Calculations on B1 rubidium iodide with AM05 yield a single-crystal elastic constant C33 of 20.4 GPa, a single-crystal elastic constant C44 of 3.1 GPa and a single-crystal elastic constant C66 of 3.1 GPa. When it is measured, the C44 is 2.77 GPa (single crystal, 300 K).
Calculations on cubic barium difluoride [Fm$\bar{3}$m, no. 225] with PBE0 yield an orientation-averaged shear modulus G of 25.8 GPa, a polycrystalline Young's modulus E of 67.4 GPa, an isotropic Poisson's ratio of 0.306, a single-crystal elastic constant C11 of 92.9 GPa, a single-crystal elastic constant C12 of 40.5 GPa and a single-crystal elastic constant C13 of 40.5 GPa. As measured, it has a shear modulus of 25 GPa (cubic, polycrystal, 293 K), a Young's modulus of 66.03 GPa (surface modulus of uncoated optical substrate), a Poisson's ratio of 0.31 (fluorite), a C11 of 89.5 GPa (cubic, single crystal, 298 K, adiabatic) and a C12 of 40.02 GPa (cubic, single crystal, 298 K).
Calculations on CaCu5-type lanthanum pentanickel with rev-vdW-DF2 yield a μ$_{spin}$(Ni) of 0.35 μB.
With PBE, we obtain for aluminium nitride a calculated band-gap energy of 4.0 eV. Experimentally, AlN (P63mc) has a band gap of 6.2 eV (adamantine, 300 K).
With r²SCAN, we obtain for Ca3Ga3TaSi2O14 [P321] a unit-cell edge length c of 4.981 Å. Measurements on it find a = 8.098, c = 4.977 Å (single crystal, 100 K, single-crystal X-ray diffraction).
With PBEsol, we obtain for gadolinium ferrite [Pnma, no. 62] (remark: the highest of several in any direction) a long-wavelength LO phonon frequency ω$_{LO}$ of 551 cm⁻¹.
With r2SCAN0, we obtain for Nb3Au [Pm-3n] a heat of formation of -0.1 eV atom⁻¹.
Calculations on caesium bismuth telluride [C2/m, no. 12] with MS2 yield a unit-cell parameter a of 51.671 Å, a length of lattice vector b of 4.380 Å, a unit-cell edge length c of 14.489 Å and a lattice parameter β of 101.09 °. Experimentally, it has a = 51.92, b = 4.402, c = 14.512 Å (single crystal, 293 K, single-crystal X-ray diffraction, on the paper's own axes).
Calculations on monoclinic Cu$_{6}$Sn$_{5}$ with r2SCAN0 yield a single-crystal elastic constant C33 of 162 GPa, a single-crystal elastic constant C44 of 55.3 GPa and a single-crystal elastic constant C66 of 57.8 GPa.
Calculations on marcasite-type ruthenium diarsenide [Pnnm, no. 58] with BLYP yield an average volume per atom of 18 A^3/atom. Experimentally, RuAs2 (Pnnm) has a volume of 16.61 Å³/atom (diffraction).
Calculations on m-lanthanum orthoniobate with PBE yield a low-frequency dielectric constant of 18. When it is measured, the static permittivity is 19.3 (ceramic, microwave frequency).
Calculations on CaTiSiO5 [C2/c] with r2SCAN+D4 yield a calculated smallest direct band-gap energy E$_{g}$,dir of 3.60 eV.
Calculations on alpha-vanadia with r²SCAN yield a length of lattice vector b of 11.523 Å and a unit-cell edge length c of 4.362 Å. Measurements on it find a = 3.545, b = 11.498, c = 4.345 Å (diffraction, on the paper's own axes).
With r2SCANh, we obtain for aluminium bromide [P2$_{1}$/c, no. 14] a calculated smallest direct band-gap energy E$_{g}$,dir of 5.43 eV.
With PBE+U, we obtain for perovskite potassium trifluorocobaltate(II) [Pm$\bar{3}$m, no. 221] (remark: of the electrons alone, at long wavelengths) an index of refraction of 1.57 and an optical anisotropy Δn of 0.000. As measured, it has a refractive index of 1.475 (at 589 nm).
Calculations on V2CAs [P63/mmc] with vdW-DF2 yield a net spin moment of 0.0 μ_B/atom.